First-principles data

When hexagonal GaScO3 in #194 is calculated with HSE, the calculated minimum vertical band gap is 4.832 eV.

When unstrained ScNbO4 (monoclinic wolframite-type, P2/c) is measured, the band gap is 4.8 eV (powder, UV-vis diffuse reflectance). When wolframite-type ScNbO4 in P2/c (+1% biaxial strain in the (001) plane) is calculated with HSEsol, the calculated bandgap energy is 4.99 eV.

We ran r²SCAN on a 2D form of W2Se3S (biaxial in-plane strain ε = +2.4%) (remark: doubtful) and found that its conduction band minimum below the vacuum level is 4.01 eV.

We ran GGA-PBEsol on monoclinic Sc4O3Se3 in #10 (remark: doubtful: it includes the strain energy of another functional's geometry) and found that its E_form is -2.44 eV atom⁻¹.